DFT results

According to PBEsol, ordered Mg₀.₂₅Zn₀.₇₅O (P3m1) (uniaxially strained by +2% along [0001], zero transverse strain) has a mean nearest-neighbour distance of 1.985 Å, a minimum first-shell distance around O of 1.973 Å and a maximum first-shell bond length around oxygen of 2.002 Å. At the PBE+D3(BJ) level, InGaSe2 (P3m1) (+0.75% biaxial strain in the (0001) plane) shows an electron effective mass of 0.07 m0. At the rev-vdW-DF2 level, WSeTe (P-6m2) (+1.5% equibiaxial strain in (0001)) shows an electron effective mass of 0.45 m0. According to PBEsol, Hg6SeS2Te3 (P31m) has a unit-cell edge length a of 7.630 Å, a lattice parameter c of 7.237 Å, a calculated density of 7.871 g/cm^3 and a mean nearest-neighbour distance of 2.631 Å. According to r2SCAN, Co₃K₂O₄ (C2/c) has a total magnetic moment per atom of 0.00 μB/atom. At the PBE level, CuCdSSe (Pmm2) shows a B0 of 58 GPa. According to TPSS, Cd₃SeTe₂ (P3m1) (+1% strain applied along the [1-100] axis) has a theoretical Eg of 0.43 eV. At the PET-OMat-S (machine-learned potential) level, L12 Pd3Au (Pm-3m) (remark: without LO-TO splitting) shows a maximum zone-center phonon frequency (no LO-TO splitting) of 194 cm⁻¹. At the HSE06@PBE level, a two-dimensional structure of ZrTe₂O₈ shows a theoretical lowest direct bandgap of 4.762 eV. At the LDA level, Mo₃TaS₈ (P-6m2) (+1.5% equibiaxial strain in (0001)) (remark: doubtful) shows a D(E) averaged from about 0.4 eV below to about 0.4 eV above EF of 0.177 states/eV per atom. At the rev-vdW-DF2 level, ReVS₄ (P-6m2) shows a D(E) averaged from about 0.2 eV below to about 0.2 eV above EF of 0.957 states/eV per atom. When Te (P3121) is measured, the shear modulus is 16.7 GPa (A8), the Young's modulus is 41.369 GPa, the C11 is 32.57 GPa (trigonal, single crystal, 298 K), the C12 is 8.45 GPa (single crystal), the C13 is 25 GPa (trigonal, single crystal) and the C33 is 72.2 GPa (single crystal, 295 K, sound velocity). According to vdW-DF-cx, tellurium-I (remark: doubtful) has a Hill shear modulus of 22.96 GPa, an E_VRH of 57.02 GPa, a C11 of 54.37 GPa, a C12 of 13.27 GPa, a C13 of 34.02 GPa and a C33 of 86.13 GPa.